Calculated properties

| crystal | space group | system | theory | remark | result | observed |
|---|---|---|---|---|---|---|
| tetragonal PbTiO3 | P4mm | - | DFT (PBEsol) | doubtful | ε(0) 77.6 | static permittivity 200 (ceramic, approximate) |
| AlLaBaO4 | I4mm | - | DFT (r2SCAN) | - | theoretical minimum direct band gap 3.263 eV | - |
| ordered Ag2Sb0.75As0.25 | P4mm | - | SevenNet-l3i5 (machine-learned potential) | - | volume per atom 21.0 Å^3/atom | - |
| Hf3Zr2S3Se7 | P3m1 | +1.5% biaxial strain in the (0001) plane | rVV10 | - | volume per atom 25.5 Å^3/atom | - |
| CoPtCu | P3m1 | -1.6% biaxial strain in the (0001) plane | EAM (force field) | - | volume per atom 12.2 Å^3/atom | - |
| ordered Sn0.1Si0.4Ge0.5 | R3m | (10-10) plane strained biaxially by -1% | AM05 | - | average DOS within approximately ±0.2 eV of the Fermi level 0.049 states/eV per atom | - |
| MoS2 | - | two-dimensional crystal, in-plane ε_xx = ε_yy = +1% | LAK | doubtful: the differences between the cells may be largely numerical noise or rounding; without LO-TO splitting | top zone-centre optical mode 459 cm-1 | - |
| BiSnSbTe4 | - | two-dimensional crystal | DFT (PBE) | - | CBM depth below vacuum 4.35 eV | - |
| Pb2O3 | P21/c | +1.2% uniaxial strain along [100] | PET-MAD-S 1.6 (machine-learned potential) | - | volume per atom 15.8 Å^3/atom | unstrained Pb2O3 (P21/c): volume 15.28 Å³/atom (diffraction) |
| cubic AlLaO3 | - | uniaxial strain ε = -1.5% along [111] | SevenNet-l3i5 (machine-learned potential) | - | volume per atom 11.0 Å^3/atom | unstrained AlLaO3 (Pm-3m): volume 11.11 Å³/atom (diffraction) |
| Co3LiO6 | C2/m | (001) plane strained biaxially by +1% | vdW-DF-C09 | - | maximum spin magnetic moment on a single atom 0.537 μ_B; E(ε) − E(0) 2.525 meV atom⁻¹; mean in-plane stress σ_∥ (positive = tensile) 3.943 GPa | - |
| chalcopyrite ZnGeAs2 | I-42d | - | SevenNet-l3i5 (machine-learned potential) | - | volume per atom 23.6 Å^3/atom | volume 22.40 Å³/atom (diffraction) |
| SbSI | P21/m | - | TPSS | - | theoretical energy band gap 1.42 eV | SbSI (phase not stated): optical gap 1.95 eV (single crystal, light polarized perpendicular to spontaneous polarization, optical absorption) |
| PbIn2P2 | Cmcm | at the lattice parameters of Au2PbP2 | DFT (PBEsol) | - | mean NN distance 2.510 Å; In-site bond length averaged over the 2 nearest neighbours 2.651 Å | - |
| NbGaCS | R3m | - | DFT (PBEsol) | - | average DOS within approximately ±0.2 eV of the Fermi level 0.193 states/eV per atom; average Fermi velocity 4.177 10⁵ m/s | - |
| LiH2N | P-421m | - | PBE+D3(BJ) | - | lowest zone-centre optic mode frequency (negative when imaginary) 242.9 cm-1; average high-frequency dielectric constant 3.017; directionally averaged long-wavelength refractive index 1.737; birefringence Δn (n_e − n_o) -0.040 | - |
| Ti2Ge2SeS | P4mm | - | PET-OMAD-S (machine-learned potential) | without LO-TO splitting | top zone-centre optical mode 318 cm-1 | - |
| BaK3Se2Cl | P4/mmm | - | PET-OMat-S (machine-learned potential) | - | volume per atom 40.3 Å^3/atom | - |
| InCu2Fe2Mn | Cmc21 | - | DFT (PBE) | - | ΔE_f 0.23 eV atom⁻¹ | - |
| ordered InP0.5As0.5 | P-4m2 | uniaxial strain ε = -1% along [001] | hybrid DFT (HSE06) | - | theoretical minimum direct band gap 0.700 eV | - |
| ordered Ge0.5Si0.5C | P-6m2 | pressurized to 2 GPa | rev-vdW-DF2 | - | theoretical energy band gap 1.28 eV | - |
| hcp Ca | - | hexagonal close-packed starting structure | DFT (PBEsol) | - | mass density 1.632 g/cc; mean NN distance 3.846 Å; unit cell dimension a 3.846 Å; length of lattice vector c 6.367 Å; d_min(Ca–any atom) 3.846 Å | a = 3.97, c = 6.5 Å (β, hcp (A3)); Ca (α, Fm-3m): density 1.55 g/cm³ (300 K) |
| Nb7TiN8 | P2/m | - | DFT (PBE) | - | average DOS within approximately ±0.4 eV of the Fermi level 0.428 states/eV per atom | - |
| PdPtCo2 | P4mm | -3.6% (110) biaxial strain, out-of-plane dimension fixed | SevenNet-l3i5 (machine-learned potential) | - | mean in-plane stress σ_∥ (positive = tensile) -16.32 GPa | - |
| Ni4CoSi10 | I4/mmm | - | DFT (r2SCAN) | - | volume per atom 12.8 Å^3/atom | - |
| CoPt2CrO4 | C2/m | - | SevenNet-0 (machine-learned potential) | doubtful: it relaxed to a cell whose proportions differ from the given one's by over 8%; without LO-TO splitting | top zone-centre optical mode 654 cm-1 | - |
| B2 W0.5Mo0.5 | - | - | PET-MAD-S 1.6 (machine-learned potential) | - | lowest zone-centre optic mode frequency (negative when imaginary) 175.4 cm-1 | - |
| Zn2CdSnO4 | P3m1 | - | DFT (PBE) | - | mass density 5.861 g/cc; mean NN distance 2.075 Å; unit cell dimension a 3.419 Å; length of lattice vector c 11.92 Å; Sn-site bond length averaged over the 4 nearest neighbours 2.342 Å | - |
| MnNi | R-3m | (0001) plane strained biaxially by +1.5% | MACE-MPA-0 (machine-learned potential) | - | E(ε) − E(0) 2.605 meV atom⁻¹; mean in-plane stress σ_∥ (positive = tensile) 2.317 GPa | - |
| spinel Sn3N4 | Fd-3m | - | MACE-MPA-0 (machine-learned potential) | - | volume per atom 13.3 Å^3/atom | - |
| four-layer hexagonal RuBaO3 | - | (0001) plane strained biaxially by +2% | CHGNet 0.3.0 (machine-learned potential) | - | volume per atom 14.4 Å^3/atom | unstrained RuBaO3 (R-3m): volume 13.78 Å³/atom (diffraction) |
| ScV2N2I | P-6m2 | - | TPSS | - | average DOS within approximately ±0.2 eV of the Fermi level 0.743 states/eV per atom; spin polarization P close to the Fermi level 3.67 %; maximum spin magnetic moment on a single atom 0.620 μ_B | - |